Computed values

DFT-r2SCAN gives Er2Ni2Au (space group Cmmm, no. 65) (non-spin-polarized) a mean atomic volume of 18.3 Å³ per atom. r²SCAN+rVV10 predicts that Fe(CH6N4S)2(SCN)2 (space group P-1) has a mean atomic volume of 10.6 Å³ per atom. Measurements on it find a volume of 11.52 Å³/atom (273 K, diffraction). DFT-r2SCAN predicts that Sr3Zn4Ge4 (space group Immm, no. 71) has a mean atomic volume of 22.4 Å³ per atom. r²SCAN+rVV10 gives a neutral Zn vacancy in Cd3ZnS4 (space group I-42m) a total magnetic moment change ΔM upon vacancy formation of 0.00 Bohr magnetons. DFT-r2SCAN predicts that the (2 0 1) Pd13Al2 surface (space group C2/m, no. 12) has a vacuum work function of 5.05 eV. DFT-r2SCAN predicts that RbBa23Sr8O32 (space group P4/mmm) has a ΔHf of -2.72 eV per atom. r²SCAN+rVV10 predicts that the (010) surface of K2SnTe2 (space group Cmc21) has an E_vac − E_CBM (semilocal DFT) of 2.58 eV and an ionization potential (semilocal DFT) of 3.98 eV. DFT-r2SCAN gives a single rhodium impurity atom in ScHfN2 (space group R-3m, no. 166) a dilute heat of solution of Rh of 2.18 eV, a rhodium solution energy E_sol at saturation of 2.60 eV and a change in crystal volume on incorporating a single rhodium impurity of 0.3 Å3. the study of a defect (r²SCAN+rVV10, against HSE06's band edges) gives a Se dopant on a Te site (Se_Te) in CdZn4Te5 (space group P3m1, no. 156) a defect formation energy at mid-gap under the most favorable growth conditions of 0.07 eV. PET-OMATPES, in a cluster expansion on structures that the potential relaxed and DFT didn't gives Co2TiSi (space group Fm-3m) (pair: Si Ti) (remark: or higher) a disordering temperature from a cluster expansion fitted to a machine-learning potential of 4000 K and a temperature of complete disorder from a cluster expansion fitted to a machine-learned potential of 4000 K. r²SCAN+rVV10 gives xilingolite (Pb3Bi2S6) a total magnetic moment per atom of 0.00 μ_B/atom. RPBE predicts that the (1 1 1) FeCoSi2 surface (space group P21, no. 4) (slab: large) has a RPBE-calculated oxygen adsorption energy ΔE_O* of -0.555 eV. r²SCAN+rVV10 gives the (2 0 -1) As4Te5Se surface (space group Cm, no. 8) a specific surface energy of 0.29 J m⁻². DFT-r2SCAN predicts that Cu17Ag23 (space group P1) has a mean atomic volume of 14.9 Å³ per atom. r²SCANh predicts that In8SnSi7O28 (space group Cm, no. 8) has a calculated band gap Eg of 4.22 eV. DFT-r2SCAN predicts that VMo4Ge3 (space group I4/mcm, no. 140) has a modulus of elasticity in shear of 110 GPa and a Young's modulus E of 284 GPa. DFT-r2SCAN predicts that SrB4O7 (space group Pmn21) has a total magnetic moment per atom of 0.00 μ_B/atom. RPBE gives TiIrSi (space group Pnma) (remark: −3.97 eV on another face) a RPBE adsorption energy difference ΔE_O − ΔE_OOH of -4.27 eV. DFT-r2SCAN gives Hf4GaSi (space group P4/mcc, no. 124) a ΔHf of -0.63 eV per atom. HSE06 with spin-orbit coupling where it matters, at 300 K gives Er2HfS5 (space group Pnma) (remark: without spin-orbit coupling) a density of states effective mass of holes calculated with the HSE06 hybrid functional of 0.71 m₀. DFT-r2SCAN gives the (001) surface of LiNdTi2O6 (space group Pmc21) a specific surface energy of 1.25 J m⁻². DFT-r2SCAN predicts that RuIr2Te6 (space group C2/m, no. 12) has a mean atomic volume of 24.0 Å³ per atom. r²SCAN+rVV10 predicts that Y4Ge3 (space group I-43d) has a bulk modulus of 74 GPa. DFT-HSE06 predicts that BaBe2Si2O7 (space group Pmn21, no. 31) has a calculated band gap Eg of 7.64 eV. DFT-r2SCAN predicts that the F interstitial (F_i) in SrAg9Ga2 (space group I41/amd, no. 141) has an interstitial fluorine binding energy of 3.21 eV, a ΔV_rel(F_i) of 11.5 Å3 and a net cell magnetic moment change ΔM for one added F atom of 0.00 Bohr magnetons. DFT-r2SCAN predicts that the (10-10) Zr2V3Ru surface (space group P63/mmc, no. 194) has a specific surface energy of 2.25 J m⁻². HSE06 with spin-orbit coupling where it matters, at 300 K gives Cd7P10 (space group Fdd2, no. 43) a density of states effective mass of holes calculated with the HSE06 hybrid functional of 0.87 m₀. DFT-r2SCAN predicts that Ni3Rh2 (space group Immm, no. 71) has a modulus of elasticity in shear of 106 GPa and a Young's modulus E of 275 GPa. DFT-r2SCAN gives BaYCl5 (space group C2/c, no. 15) a single-particle level of the hole polaron measured from the VBM of 2.48 eV and a STH binding energy of 0.724 eV. r²SCAN+U gives PbNi6Mn2Te3O18 (space group P63/m) a mean atomic volume of 11.0 Å³ per atom. r²SCAN+U predicts that gamma-FeO2H (space group Cmcm, no. 63) has a modulus of elasticity in shear of 72 GPa and a Young's modulus E of 189 GPa. r²SCAN+rVV10 predicts that the (1 0 0) TlNiS surface (space group P21/c, no. 14) (non-spin-polarized) has an E_vac − E_VBM of 3.74 eV.